monoclinic ZrTiSe2Te2 in #6; PBE+D3(BJ); unit-cell parameter a: 6.251 Å; unit-cell edge length b: 3.676 Å; unit cell dimension c: 6.407 Å; theoretical density: 6.229 g/cm^3; average nearest-neighbor distance: 2.648 Å; cell angle beta (conventional cell): 90.25 °
orthorhombic ZrGeTe4 in #36; GGA-PBEsol; unit-cell parameter a: 3.955 Å; unit-cell edge length b: 15.87 Å; unit cell dimension c: 10.88 Å; theoretical density: 6.558 g/cm^3; average nearest-neighbor distance: 2.731 Å; minimum distance between any two atoms: 2.678 Å; vs experimental value: a = 3.979, b = 15.93, c = 10.996 Å (150 K, diffraction, on the paper's own axes)
tetragonal CSi3 in #115, As(C) center, 25% As doping; GGA-PBEsol; unit-cell parameter a: 3.571 Å; unit cell dimension c: 5.016 Å; average distance from the dopant site to its 4 nearest neighbors: 2.354 Å; change in cell volume per atom: 9.376 %
rhombohedral tetraaluminium tricarbide in #166; GGA-PBEsol; unit-cell parameter a: 3.339 Å; unit cell dimension c: 24.99 Å; theoretical density: 2.973 g/cm^3; average nearest-neighbor distance: 1.966 Å; minimum distance between any two atoms: 1.920 Å; vs experimental value: a = 3.33, c = 24.89 Å (X-ray diffraction), density 2.95 g/cm³ (hexagonal, 298 K)
WMoN2 in P63/mmc; GGA-PBEsol; unit-cell parameter a: 2.838 Å; unit cell dimension c: 11.37 Å
monoclinic Sn3GeO8 in #10; GGA-PBEsol; unit-cell parameter a: 4.674 Å; unit-cell edge length b: 3.145 Å; unit cell dimension c: 9.386 Å
rhombohedral In4P3As in #160, Pb(In) center (site 3 of 4), 1/16 substitution; GGA-PBEsol; unit-cell parameter a: 4.216 Å; unit cell dimension c: 41.27 Å; average distance from the dopant site to its 4 nearest neighbors: 2.685 Å; change in cell volume per atom: 1.501 %
orthorhombic Ga3PAs2 in #44; GGA-PBEsol; unit-cell parameter a: 3.947 Å; unit-cell edge length b: 11.85 Å; unit cell dimension c: 5.584 Å
trigonal SnSi2CGe2 in #156, N(C) center, 1/4 substitution; r²SCAN; unit-cell parameter a: 3.818 Å; unit cell dimension c: 9.286 Å; average distance from the dopant atom to the nearest neighboring atom: 1.814 Å; change in cell volume per atom: 0.407 %
InGaPAs in Cm, Si substituting for In (next to 1 As and 3 P), 1 in 9; GGA-PBE; unit-cell parameter a: 13.62 Å; unit-cell edge length b: 4.125 Å; unit cell dimension c: 11.68 Å; average distance from the dopant site to its 4 nearest neighbors: 2.342 Å; change in cell volume per atom: -0.891 %
tetragonal ZrTiPd2Sn2 in #115; GGA-PBEsol; unit-cell parameter a: 4.401 Å; unit cell dimension c: 6.227 Å
thortveitite-type scandium pyrosilicate; GGA-PBE; unit-cell parameter a: 6.551 Å; unit-cell edge length b: 8.578 Å; unit cell dimension c: 4.733 Å; vs experimental value: a = 6.505, b = 8.501, c = 4.68 Å (295 K, powder X-ray diffraction, on the paper's own axes)
tetragonal YTi2Ga4 in #139, Si(Ga) center, 25% Si doping; r²SCAN; unit-cell parameter a: 6.628 Å; unit cell dimension c: 5.461 Å; average distance from the dopant site to its 9 nearest neighbors: 2.751 Å; change in cell volume per atom: -2.476 %
Ga3Al3As5Sb in P3m1, Sn substituting for Al (site 2 of 3), 1 in 12; GGA-PBE; unit-cell parameter a: 4.142 Å; unit cell dimension c: 20.29 Å; average distance from the dopant site to its 4 nearest neighbors: 2.679 Å; change in cell volume per atom: 1.484 %
trigonal Ga5AlN6 in #156, Si(Ga) center (site 2 of 5), 6.67% Si doping; GGA-PBEsol; unit-cell parameter a: 3.171 Å; unit cell dimension c: 15.48 Å; average distance from the dopant site to its 4 nearest neighbors: 1.782 Å; change in cell volume per atom: 0.080 %
MgZn2O3 in Cmc21, N substituting for O (site 2 of 3), 4.17% N; GGA-PBE; unit-cell parameter a: 3.304 Å; unit-cell edge length b: 17.08 Å; unit cell dimension c: 5.230 Å; average distance from the dopant site to its 4 nearest neighbors: 2.003 Å; change in cell volume per atom: 0.200 %
HfZrSi2O8 in I-4m2, B substituting for Si (site 2 of 2), 25% B; GGA-PBE; unit-cell parameter a: 6.622 Å; unit cell dimension c: 5.920 Å; average distance from the dopant site to its 4 nearest neighbors: 1.494 Å; change in cell volume per atom: -2.427 %
rutile-type cobaltous fluoride, Bi(Co) center, 1/8 substitution; GGA-PBEsol; unit-cell parameter a: 4.771 Å; average distance from the dopant site to its 6 nearest neighbors: 2.240 Å
orthorhombic Nb4TaN5 in #38; GGA-PBE; unit-cell parameter a: 2.881 Å; unit-cell edge length b: 14.77 Å; unit cell dimension c: 5.117 Å; theoretical density: 9.498 g/cm^3; average nearest-neighbor distance: 2.226 Å; mean bond length at the N site for 6-fold coordination: 2.232 Å
rhombohedral CoNi3Si8 in #166, As(Si) center (site 3 of 4), 12.5% As doping; GGA-PBE; unit-cell parameter a: 3.844 Å; unit cell dimension c: 38.60 Å; average distance from the dopant site to its 4 nearest neighbors: 2.442 Å; change in cell volume per atom: 3.956 %
triclinic MgLa6Pb in #1; GGA-PBE; unit-cell parameter a: 3.761 Å; unit-cell edge length b: 6.833 Å; unit cell dimension c: 11.21 Å; theoretical density: 6.492 g/cm^3; average nearest-neighbor distance: 3.433 Å; mean bond length at the Pb site for 12-fold coordination: 3.594 Å
YAuO2 in P63/mmc, under -1.5% of biaxial strain in the (0001) plane; GGA-PBE; unit-cell parameter a: 3.528 Å; unit cell dimension c: 12.24 Å
trigonal MgZnO2 in #156, Ag(Zn) center, 1-in-9 doping, with +3% equibiaxial strain parallel to (0001); GGA-PBEsol; unit-cell parameter a: 3.365 Å; unit cell dimension c: 4.892 Å; average distance from the dopant site to its 4 nearest neighbors: 2.198 Å; change in cell volume per atom: -0.197 %
2H-stannic sulfide in #164, Al(Sn) center, -2.4% equibiaxial strain parallel to (0001), Al doping level 11.1%; PBE+D3(BJ); unit-cell parameter a: 3.579 Å; unit cell dimension c: 5.673 Å; average distance from the dopant site to its 6 nearest neighbors: 2.435 Å; change in cell volume per atom: -4.104 %